DFT results

Formula & Space group & System & Theory & Remark & Result & measured \\
\hline
Si$_{4}$GeSSe$_{9}$ & Cm, monoclinic & - & rev-vdW-DF2 & - & calculated band gap 0.00 eV & - \\
C$_{28}$H$_{20}$N$_{2}$O$_{4}$ & C2/c, monoclinic & - & r²SCAN+D3(BJ) & without LO-TO splitting & highest zone-center phonon frequency 3265 cm⁻¹ & - \\
La3AsOS2 & C2/m & - & MS1 & doubtful: it includes the strain energy of another functional's geometry & formation energy -2.36 eV per atom & - \\
ReRb$_{2}$F$_{6}$ & P$\bar{3}$m1, trigonal & on the lattice of K2ReF6 & HSE06 & - & calculated band gap 4.08 eV & - \\
Ga$_{2}$Co$_{2}$Yb & I4/mmm, tetragonal & - & r²SCAN & doubtful: the average over energy may be far from the value at the Fermi level itself, and can even change the other way & density of states within about 0.2 eV of the Fermi level 1.959 states/eV per atom & - \\
AgRu$_{8}$ & I4/mmm, tetragonal & - & PBEsol & - & net magnetic moment 0.32 μB per atom & - \\
Rh$_{2}$SrBa$_{3}$O$_{9}$ & P$\bar{3}$m1, trigonal & at 1.5 GPa & PBEsol+DMFT & - & largest lasting moment of a d shell in the paramagnet 1.152 μB; largest instantaneous moment of a d shell 1.783 μB & - \\
NiRhCo$_{6}$ & Pmm2, orthorhombic & - & MGGAC & - & density of states within about 0.2 eV of the Fermi level 0.781 states/eV per atom; spin polarisation near the Fermi level -59.12 %; largest spin moment on one atom 1.952 μB & - \\
Cu2InSn & Pmc21 & - & LDA & doubtful: it includes the strain energy of another functional's geometry & formation energy 0.07 eV per atom & - \\
C$_{8}$H$_{8}$Fe$_{2}$N$_{8}$O$_{4}$S$_{2}$ & P$\bar{1}$, triclinic & at 0.5 GPa & r²SCAN+D3(BJ) & doubtful & lattice constant b 7.384 Å; lattice constant c 8.560 Å & - \\
Al$_{5}$Ni$_{3}$Pt$_{2}$ & P2/m, monoclinic & +1.2% uniaxial strain along [001] & r²SCAN & - & density of states within about 0.2 eV of the Fermi level 0.339 states/eV per atom; energy relative to the unstrained cell 0.787 meV/atom; uniaxial stress, positive in tension 1.532 GPa & - \\
ScMgSi$_{6}$ & P4/mmm, tetragonal & - & PBEsol & - & volume 15.3 Å³ per atom & - \\
Y4AuZn & P4/mmm & - & PBEsol & - & formation energy -0.38 eV per atom & - \\
MnCu$_{3}$Se$_{2}$S$_{2}$ & Cmm2, orthorhombic & - & HSE06 & - & largest spin moment on one atom 3.232 μB & - \\
FeSi2 & Fm-3m & - & PBEsol & - & density of states within about 0.2 eV of the Fermi level 0.873 states/eV per atom; mean Fermi velocity 4.090 10⁵ m/s & - \\
Al$_{2}$Ag$_{3}$Sr & P6/mmm, hexagonal & +3% uniaxial strain along [0001] & r²SCAN & - & mean transverse strain -0.936 % & - \\
ScLaH$_{2}$ClI$_{3}$ & P3m1, trigonal & - & MACE-MPA-0+D3(BJ) (machine-learned potential) & - & bulk modulus 28 GPa & - \\
C$_{2}$H$_{8}$N$_{4}$O$_{3}$ & P2$_{1}$/c, monoclinic & - & PET-OMat-S+D3(BJ) (machine-learned potential) & - & volume 8.5 Å³ per atom & volume 8.65 Å³/atom (293 K, diffraction) \\
Sn$_{2}$InAg$_{4}$Sb & I4/mmm, tetragonal & - & PBEsol & - & density of states within about 0.2 eV of the Fermi level 0.461 states/eV per atom & - \\
anti-ThCr2Si2-type BiDy$_{2}$O$_{2}$ & - & at 5 GPa & HSE06 & - & largest spin moment on one atom 4.925 μB & - \\
beta-SnSe & - & +3% biaxial strain in the (001) plane, other dimensions held & r²SCAN+rVV10 & - & hole mass (harmonic mean over directions) 0.122 m_e; energy relative to the unstrained cell 10.91 meV/atom; mean in-plane stress, positive in tension 2.007 GPa & unstrained SnSe (orthorhombic, Pnma): hole mass 0.15 m_e (density-of-states) \\
Pb$_{2}$ZnMg$_{3}$S$_{4}$Se$_{2}$ & P1, triclinic & -0.75% biaxial strain in the (001) plane & TPSSh & - & calculated smallest direct gap 2.653 eV & - \\
Ta4W3Ru & C2/m & - & MS-B86bl & doubtful: it includes the strain energy of another functional's geometry & energy relative to the Pmmm order -0.779 meV/atom & - \\
SrPbO3 & R-3c & - & MS-B86bl & - & mean electron effective mass 0.52 electron masses & - \\